First-principles data

α-PbO2-type tin dioxide by AM05 → computed max. energy gap near E_F 1.372 eV, computed energy gap between occupied and unoccupied states 1.372 eV [observed: SnO2 (Pbcn): band gap 3.74 eV (film, optical transmission)]
chalcopyrite ZnSiAs<sub>2</sub>, B-for-Zn substitution, 1 out of 8 by r2SCAN meta-GGA → computed max. energy gap near E_F 0.614 eV, computed energy gap between occupied and unoccupied states 0.000 eV [observed: undoped ZnSiAs2 (chalcopyrite, I-42d): band gap 1.7 eV (298 K)]
Ca₃Cs₃SeI₈ (P1), close pair by HSE06 hybrid DFT → computed max. energy gap near E_F 3.000 eV, computed energy gap between occupied and unoccupied states 3.000 eV
TiS₂I₂, Hf substituting for Ti (Hf_Ti) in a sheet, 1 in 8 by HISS → computed max. energy gap near E_F 2.185 eV, computed energy gap between occupied and unoccupied states 2.185 eV
ordered In₀.₈₇₅Al₀.₁₂₅P (Fmm2), neutral In monovacancy (V_In) (site 3 of 3), 32-atom cell by mBEEF → computed max. energy gap near E_F 1.353 eV, computed energy gap between occupied and unoccupied states 0.000 eV
germanium disulfide (P4₂/nmc), Zn substituting for Ge (Zn_Ge), 1 in 8 by MS1 → computed max. energy gap near E_F 1.640 eV, computed energy gap between occupied and unoccupied states 0.000 eV [observed: undoped GeS2 (amorphous, glass): optical gap 3.2 eV (approximate)]
ordered GeS₀.₅Se₀.₂₅Te₀.₂₅ (R3m) by HSE06 hybrid DFT → computed max. energy gap near E_F 0.622 eV, computed energy gap between occupied and unoccupied states 0.622 eV
spinel ZnGa2O4 (Fd-3m), Rh substituting for Zn, 1 in 4 by AM05 → computed max. energy gap near E_F 0.654 eV, computed energy gap between occupied and unoccupied states 0.654 eV
Au₃K₂CsSb₂ (R3̄m), Na substituting for Cs (Na_Cs), 1 in 4 by HSE06 hybrid DFT → computed max. energy gap near E_F 1.480 eV, computed energy gap between occupied and unoccupied states 1.480 eV
LiNbO3-type zinc metagermanate (R3c), Bi substituting for Zn (Bi_Zn), 1 in 8 by HSE06 hybrid DFT → computed max. energy gap near E_F 2.326 eV, computed energy gap between occupied and unoccupied states 0.000 eV
Ni₅Mg₃O₈ (R3̄m), Pd substituting for Ni (Pd_Ni) (site 1 of 3), 1 in 10 by HSE06 hybrid DFT (remark: not the ground state) → computed max. energy gap near E_F 3.008 eV, computed energy gap between occupied and unoccupied states 3.008 eV, net spin magnetisation per cell 16 μB, largest local magnetic moment (spin contribution) 1.751 μB
α-lead dioxide (Pbcn), Se substituting for Pb (Se_Pb), 1 in 8 by TASK → computed max. energy gap near E_F 0.940 eV, computed energy gap between occupied and unoccupied states 0.940 eV [observed: undoped PbO2 (β, P42/mnm): optical gap 1.7 eV]
ScCa₂SbO₆ (P2₁/c), Sn substituting for Sb (Sn_Sb), 1 in 4 by r2SCANh → computed max. energy gap near E_F 5.077 eV, computed energy gap between occupied and unoccupied states 0.000 eV, net spin magnetisation per cell 1 μB, largest local magnetic moment (spin contribution) 0.148 μB
V₂SrBa₂O₈ (R3̄m), neutral O monovacancy (v_O) (2-fold site), 26-atom cell by r2SCAN0 (remark: doubtful: the cell's symmetry or starting geometry may have kept it from a lower structure) → computed max. energy gap near E_F 3.234 eV, computed energy gap between occupied and unoccupied states 3.234 eV
ordered Ga₀.₂₅Al₀.₇₅N (I4̄2m), C substituting for N (C_N), 1 in 20 by HSE06 hybrid DFT → computed max. energy gap near E_F 2.369 eV, computed energy gap between occupied and unoccupied states 1.534 eV, net spin magnetisation per cell 1 μB, largest local magnetic moment (spin contribution) 0.451 μB [observed: Ga0.25Al0.75N (alloy, wurtzite, P63mc): band gap 5.25 eV (film, 300 K, deep-UV photoluminescence)]
SrY2Te4 (Cmcm) by r2SCAN+rVV10 → computed max. energy gap near E_F 0.815 eV, computed energy gap between occupied and unoccupied states 0.815 eV
Ga₃In₉SbSe₁₁ (P6̄2m), middle pair by HSE06+D3(BJ) → computed max. energy gap near E_F 0.339 eV, computed energy gap between occupied and unoccupied states 0.339 eV
β-selenium dioxide, Ti substituting for Se (Ti_Se) (site 2 of 2), 1 in 8 by PBEsol0 → computed max. energy gap near E_F 5.176 eV, computed energy gap between occupied and unoccupied states 5.176 eV
LN-type zinc metastannate, Mn substituting for Sn (Mn_Sn), 1 in 8 by LDA+U → computed max. energy gap near E_F 1.661 eV, computed energy gap between occupied and unoccupied states 1.661 eV [observed: undoped ZnSnO3 (R3c): band gap 3.4 eV]
Zn3S2Se (Pm) by r2SCAN meta-GGA → computed max. energy gap near E_F 2.250 eV, computed energy gap between occupied and unoccupied states 2.250 eV
sulvanite-type copper vanadium telluride (P4̄3m), Pt substituting for Cu (Pt_Cu), 1 in 12 by HSE06 hybrid DFT → computed max. energy gap near E_F 0.859 eV, computed energy gap between occupied and unoccupied states 0.000 eV
h-gallium telluride by r2SCAN+D3(BJ) → computed max. energy gap near E_F 0.559 eV, computed energy gap between occupied and unoccupied states 0.559 eV [observed: GaTe (P63/mmc): smallest direct gap 1.45 eV (film, optical transmission)]
cubic rubidium hexafluorotitanate, Cl substituting for F (Cl_F), 1 in 24 by HSE06 hybrid DFT → computed max. energy gap near E_F 5.455 eV, computed energy gap between occupied and unoccupied states 5.455 eV
magnesium orthosilicate (P3̄m1), Mn substituting for Si (Mn_Si), 1 in 6 by r2SCAN meta-GGA → computed max. energy gap near E_F 1.372 eV, computed energy gap between occupied and unoccupied states 1.372 eV [observed: undoped Mg2SiO4 (forsterite, olivine, Pnma): band gap 8.8 eV (approximate)]
NaYTl2Cl6 (R-3), neutral Tl-on-Y antisite, 40-atom cell by AM05 → computed max. energy gap near E_F 2.515 eV, computed energy gap between occupied and unoccupied states 2.515 eV
anatase TiO<sub>2</sub>, K-for-Ti substitution, 1 out of 10 by LDA+U → computed max. energy gap near E_F 2.243 eV, computed energy gap between occupied and unoccupied states 0.000 eV [observed: undoped TiO2 (anatase, I41/amd): band gap 3.2 eV]
2H-tin disulfide (P3̄m1), Ag substituting for Sn (Ag_Sn), 1 in 9 by DD-RSH-CAM → computed max. energy gap near E_F 0.874 eV, computed energy gap between occupied and unoccupied states 0.000 eV, net spin magnetisation per cell 0.991 μB, largest local magnetic moment (spin contribution) 0.185 μB [observed: undoped SnS2 (berndtite, P-3m1): band gap 2.1 eV]
AgS₂ (Cc) by HSE06 hybrid DFT → computed max. energy gap near E_F 2.607 eV, computed energy gap between occupied and unoccupied states 2.607 eV
vanadyl molybdate (P4/n), Cr substituting for vanadium (Cr_V), 1 in 4 by HSE06 hybrid DFT (remark: doubtful) → computed max. energy gap near E_F 2.091 eV [observed: undoped VMoO5 (P4/n): optical gap 0.9 eV (direct allowed extrapolation, lower of two edges, photoacoustic spectroscopy)]
AlGa₆P₃As₄ (Imm2), Zn substituting for Ga (Zn_Ga) (site 1 of 6), 1 in 12 by AM05 → computed max. energy gap near E_F 1.210 eV, computed energy gap between occupied and unoccupied states 0.000 eV
AgNCO (R-3), In substituting for Ag, 8.33% In by HSE03 → computed max. energy gap near E_F 3.560 eV, computed energy gap between occupied and unoccupied states 3.560 eV
NaAlP2S6 (Fdd2), neutral Li interstitial, 40-atom cell by HSE06 hybrid DFT → computed max. energy gap near E_F 3.450 eV, computed energy gap between occupied and unoccupied states 0.000 eV